Simulation summary

Ni3Si (space group Pm-3m), on the lattice of Ni3Ge; PET-OMat-S (machine-learned potential); GH: 87.59 GPa; Young's modulus E in the Hill approximation: 222.1 GPa; second-order elastic constant C11: 249.0 GPa; second-order elastic constant C12: 114.4 GPa; second-order elastic constant C44: 104.5 GPa; Poisson's ratio from the Hill-averaged bulk and shear moduli: 0.268; vs measured: unstrained Ni3Si (Pm-3m): Young's modulus 139.3 GPa
Co2Ni5Al7 (space group P2/m); MEAM (force field); GH: 86.89 GPa; Young's modulus E in the Hill approximation: 220.2 GPa
AlInO3 (space group #161); SevenNet-l3i5 (machine-learned potential); GH: 91.92 GPa; Young's modulus E in the Hill approximation: 233.1 GPa; second-order elastic constant C11: 346.6 GPa; second-order elastic constant C12: 144.8 GPa; second-order elastic constant C13: 82.44 GPa; second-order elastic constant C33: 238.7 GPa
WSiGe (space group P3212); GGA-PBEsol; GH: 130.3 GPa; Young's modulus E in the Hill approximation: 324.2 GPa; second-order elastic constant C11: 379.6 GPa; second-order elastic constant C12: 86.05 GPa; second-order elastic constant C13: 143.6 GPa; second-order elastic constant C33: 404.0 GPa
CsScPBr (space group R3m); GGA-PBE; GH: 15.86 GPa; Young's modulus E in the Hill approximation: 40.70 GPa; second-order elastic constant C11: 53.43 GPa; second-order elastic constant C12: 22.38 GPa; second-order elastic constant C13: 16.59 GPa
AgNaO4Sc2 (space group #12); SevenNet-0 (machine-learned potential); GH: 37.47 GPa; Young's modulus E in the Hill approximation: 99.85 GPa
Cu2InScO4 (space group P312); MACE-MPA-0+D3(BJ) (machine-learned potential); GH: 34.12 GPa; Young's modulus E in the Hill approximation: 94.15 GPa; largest normal-mode wavenumber at the simulation cell's Brillouin-zone center: 706.2 cm-1; total energy with respect to the P-3m1-ordered phase: 26.83 meV atom⁻¹; Poisson's ratio from the Hill-averaged bulk and shear moduli: 0.380; aggregate compressional wave velocity VP: 5.701 km/s
BN (space group P-6m2); vdW-DF-cx; GH: 102.2 GPa; Young's modulus E in the Hill approximation: 250.5 GPa; second-order elastic constant C11: 923.9 GPa; second-order elastic constant C12: 225.6 GPa; second-order elastic constant C13: -1.81 GPa; vs measured: BN (cubic, F-43m): shear modulus 409 GPa (isotropic average); BN (phase not stated): Young's modulus 82.7 GPa (ceramic, 294 K, 0 to 5% porosity)
Au3Ni (space group #221), same cell size and shape as Pt3Ni; SevenNet-0 (machine-learned potential); GH: 41.94 GPa; Young's modulus E in the Hill approximation: 119.5 GPa; second-order elastic constant C11: 298.9 GPa; second-order elastic constant C12: 248.8 GPa; second-order elastic constant C44: 59.19 GPa; Poisson's ratio from the Hill-averaged bulk and shear moduli: 0.425
Cu3Ni (space group #221); SevenNet-0 (machine-learned potential); GH: 41.70 GPa; Young's modulus E in the Hill approximation: 114.6 GPa; second-order elastic constant C11: 188.8 GPa; second-order elastic constant C12: 132.7 GPa; second-order elastic constant C44: 54.40 GPa; Poisson's ratio from the Hill-averaged bulk and shear moduli: 0.374
Cu6TaTi (space group #25); EAM (force field) (remark: doubtful: it relaxed to a cell whose proportions differ from the given one's by over 8%); GH: 37.99 GPa; Young's modulus E in the Hill approximation: 103.3 GPa; Poisson's ratio from the Hill-averaged bulk and shear moduli: 0.359; aggregate compressional wave velocity VP: 4.197 km/s; polycrystalline shear wave velocity: 1.966 km/s; elastic Debye temperature θD: 281.1 K
GaIn4N8Sc3 (space group #156); PET-OMAD-S (machine-learned potential); GH: 50.60 GPa; Young's modulus E in the Hill approximation: 135.6 GPa; second-order elastic constant C11: 219.9 GPa; second-order elastic constant C12: 115.7 GPa; second-order elastic constant C13: 101.0 GPa; second-order elastic constant C33: 199.9 GPa
BiFe2O6Ti (space group #146); CHGNet 0.3.0 (machine-learned potential); GH: 34.70 GPa; Young's modulus E in the Hill approximation: 94.30 GPa; second-order elastic constant C11: 187.5 GPa; second-order elastic constant C12: 108.7 GPa; second-order elastic constant C13: 78.78 GPa; second-order elastic constant C33: 128.0 GPa
Ir5NbTa2Ti2 (space group #123); SevenNet-0 (machine-learned potential); GH: 41.59 GPa; Young's modulus E in the Hill approximation: 118.3 GPa; second-order elastic constant C11: 283.2 GPa; second-order elastic constant C12: 225.8 GPa; second-order elastic constant C13: 235.5 GPa; second-order elastic constant C33: 344.9 GPa
CaSrHf2O6 (space group P4/mmm); MACE-MPA-0 (machine-learned potential); GH: 89.06 GPa; Young's modulus E in the Hill approximation: 226.9 GPa; second-order elastic constant C11: 339.9 GPa; second-order elastic constant C12: 81.91 GPa; second-order elastic constant C13: 80.09 GPa; second-order elastic constant C33: 341.8 GPa
InN2Sc (space group #166); PET-OMat-S (machine-learned potential); GH: 94.41 GPa; Young's modulus E in the Hill approximation: 240.3 GPa; second-order elastic constant C11: 342.0 GPa; second-order elastic constant C12: 107.1 GPa; second-order elastic constant C13: 92.45 GPa; second-order elastic constant C33: 320.2 GPa
zinc blende indium phosphide (space group #216); GGA-PBE; GH: 31.31 GPa; Young's modulus E in the Hill approximation: 79.89 GPa; second-order elastic constant C11: 86.73 GPa; second-order elastic constant C12: 45.65 GPa; second-order elastic constant C44: 41.54 GPa; vs measured: shear modulus 36.5 GPa (zincblende, isotropic polycrystal average), Young's modulus 89 GPa, C11 102.2 GPa (single crystal, 298 K), C12 57.3 GPa (zinc blende, 300 K), C44 46 GPa (cubic ZnS structure)
Ag3Pd3Sn2 (space group #25); PET-OMat-S (machine-learned potential); GH: 27.70 GPa; Young's modulus E in the Hill approximation: 76.74 GPa
Mo6BC3 (space group Amm2); PET-OMAD-S (machine-learned potential); GH: 115.2 GPa; Young's modulus E in the Hill approximation: 308.2 GPa; Poisson's ratio from the Hill-averaged bulk and shear moduli: 0.338; aggregate compressional wave velocity VP: 7.040 km/s; polycrystalline shear wave velocity: 3.483 km/s; elastic Debye temperature θD: 525.2 K
Au3Co3Ru2 (space group #99); MACE-MPA-0 (machine-learned potential); GH: 52.50 GPa; Young's modulus E in the Hill approximation: 142.4 GPa; second-order elastic constant C11: 220.3 GPa; second-order elastic constant C12: 120.8 GPa; second-order elastic constant C13: 149.4 GPa; second-order elastic constant C33: 202.9 GPa
Hg4S3Te (space group #8); Stillinger-Weber (force field); GH: 20.25 GPa; Young's modulus E in the Hill approximation: 54.63 GPa; Poisson's ratio from the Hill-averaged bulk and shear moduli: 0.349; aggregate compressional wave velocity VP: 3.326 km/s; polycrystalline shear wave velocity: 1.602 km/s; elastic Debye temperature θD: 178.7 K
wurtzite gallium phosphide; vdW-DF-C09; GH: 49.11 GPa; Young's modulus E in the Hill approximation: 122.0 GPa; second-order elastic constant C11: 153.6 GPa; second-order elastic constant C12: 51.35 GPa; second-order elastic constant C13: 31.57 GPa; vs measured: GaP (F-43m): shear modulus 55.3 GPa (isotropic average of measured elastic constants), Young's modulus 140 GPa
ScGaN2 (space group P3m1); MACE-MPA-0 (machine-learned potential); GH: 42.81 GPa; Young's modulus E in the Hill approximation: 113.1 GPa; second-order elastic constant C11: 170.4 GPa; second-order elastic constant C12: 71.96 GPa; second-order elastic constant C13: 72.98 GPa; second-order elastic constant C33: 170.3 GPa
Al2Bi3Ga2Sb (space group #6); MACE-MPA-0 (machine-learned potential) (remark: doubtful: it relaxed to a cell whose proportions differ from the given one's by over 8%); GH: 8.64 GPa; Young's modulus E in the Hill approximation: 21.57 GPa; Poisson's ratio from the Hill-averaged bulk and shear moduli: 0.248; aggregate compressional wave velocity VP: 2.017 km/s; polycrystalline shear wave velocity: 1.168 km/s; elastic Debye temperature θD: 123.0 K
GeO6PbZn2 (space group #146); PET-OMAD-S (machine-learned potential); GH: 67.23 GPa; Young's modulus E in the Hill approximation: 178.2 GPa; second-order elastic constant C11: 296.1 GPa; second-order elastic constant C12: 143.0 GPa; second-order elastic constant C13: 112.4 GPa; second-order elastic constant C33: 226.3 GPa
AgAu (space group #187); PET-OMAD-S (machine-learned potential); GH: 36.28 GPa; Young's modulus E in the Hill approximation: 100.2 GPa; energy per atom referenced to the CuPt-type structure: 5.52 meV atom⁻¹; Poisson's ratio from the Hill-averaged bulk and shear moduli: 0.381; aggregate compressional wave velocity VP: 3.533 km/s; polycrystalline shear wave velocity: 1.550 km/s
LiNaNbS6V (space group #146); MACE-MPA-0 (machine-learned potential); GH: 13.30 GPa; Young's modulus E in the Hill approximation: 33.78 GPa; second-order elastic constant C11: 61.50 GPa; second-order elastic constant C12: 16.98 GPa; second-order elastic constant C13: 8.76 GPa; second-order elastic constant C33: 37.17 GPa
B2 TiZn (space group Pm-3m), started as CsCl type; PW91; GH: 49.80 GPa; Young's modulus E in the Hill approximation: 132.5 GPa; second-order elastic constant C11: 145.7 GPa
ScIn2AlN4 (space group Cmmm); PET-OMAD-S (machine-learned potential); GH: 108.2 GPa; Young's modulus E in the Hill approximation: 274.7 GPa; Poisson's ratio from the Hill-averaged bulk and shear moduli: 0.270; aggregate compressional wave velocity VP: 7.209 km/s; polycrystalline shear wave velocity: 4.047 km/s; elastic Debye temperature θD: 598.5 K
AlGaN2 (space group #160); DFT-LDA; GH: 91.19 GPa; Young's modulus E in the Hill approximation: 229.8 GPa; second-order elastic constant C11: 328.0 GPa; second-order elastic constant C12: 95.63 GPa; second-order elastic constant C13: 37.14 GPa
GeO8SiW2 (space group #35); PET-OMat-S (machine-learned potential); GH: 109.7 GPa; Young's modulus E in the Hill approximation: 283.0 GPa; Poisson's ratio from the Hill-averaged bulk and shear moduli: 0.289; aggregate compressional wave velocity VP: 6.880 km/s; polycrystalline shear wave velocity: 3.745 km/s; elastic Debye temperature θD: 567.1 K
CaYb (space group Pmmn); PET-OMat-S (machine-learned potential) (remark: doubtful: it relaxed to a cell whose proportions differ from the given one's by over 8%); GH: 11.98 GPa; Young's modulus E in the Hill approximation: 31.18 GPa